DFT results

With r2SCAN, we obtain for NbTa5Si2 (P-4m2) an energy of formation of -0.32 eV/atom.
With PET-OMat-S (machine-learned potential), we obtain for Zn2CuHf (F-43m) an energy of formation of -0.16 eV/atom.
With HSE06, we obtain for In2AlIr3Ru3Zr3 (Imm2) an energy of formation of -0.91 eV/atom.
With PET-OMat-S (machine-learned potential), we obtain for CaYCo2Ge2 (P-3m1) (remark: doubtful: it relaxed to a cell whose proportions differ from the given one's by over 8%) an energy of formation of -0.46 eV/atom.
With BEEF-vdW, we obtain for Zr4S2Se5Te (P3m1) an energy of formation of -1.35 eV/atom.
With HSE06, we obtain for NiFeLaSi2 (I-4m2) an energy of formation of -0.47 eV/atom.
With r2SCAN+SOC, we obtain for PtHfS2 (R-3m) an energy of formation of -0.99 eV/atom.
Calculations on CaSrSeTe (R3m) with WC yield an energy of formation of -1.98 eV/atom.
Experimentally, Sc2O3 (Ia-3) has a formation enthalpy of -1908 kJ/mol (298 K, Kubaschewski thermochemical tables). With r2SCAN, we obtain for scandium(III) oxide (R-3c) an energy of formation of -3.84 eV/atom.
With HSE06, we obtain for Al6Ga2Mn (P-62m) an energy of formation of 0.10 eV/atom.
Calculations on GaCd2AgSe4 (I-42m) with LDA yield an energy of formation of -0.47 eV/atom.
Calculations on MgHg2ZnS4 (R3m) with PBEsol+D3(BJ) yield an energy of formation of -0.74 eV/atom.
With r2SCAN+D3(BJ), we obtain for RaLi2SiS4 (I-42m) an energy of formation of -1.64 eV/atom.
Calculations on Ni4Nb (I4/m) with PBEsol yield an energy of formation of -0.23 eV/atom.
With MACE-MPA-0 (machine-learned potential), we obtain for AgNa2PO4 (I-42m) an energy of formation of -1.94 eV/atom.
Calculations on Zn4LaSi3 (P4/mmm) with PBEsol yield an energy of formation of -0.27 eV/atom.
With LDA, we obtain for PbGeSi2O8 (Immm) an energy of formation of -2.22 eV/atom.
With LDA, we obtain for Ru4FeMnHf2 (I4/mmm) an energy of formation of -0.20 eV/atom.
With SevenNet-l3i5+D3(BJ) (machine-learned potential), we obtain for Cd6ZnSe3Te4 (R3m) an energy of formation of -0.44 eV/atom.
Calculations on AgY2 (I4/mcm) with vdW-DF3-opt1 yield an energy of formation of -0.17 eV/atom.
Calculations on SrMn2Sb2 (P-3m1) with r2SCAN (remark: not the ground state; doubtful: it relaxed to a cell whose proportions differ from the given one's by over 8%) yield an energy of formation of -0.60 eV/atom.
With PBEsol, we obtain for Zr2TeSe (Imma) (remark: doubtful: it relaxed to a cell whose proportions differ from the given one's by over 8%) an energy of formation of -1.10 eV/atom.
Calculations on Ba2N2Cl (C2/c) with r2SCAN+D3(BJ)-ATM yield an energy of formation of -1.50 eV/atom.
Calculations on Zn4YSr (Immm) with r2SCAN yield an energy of formation of -0.31 eV/atom.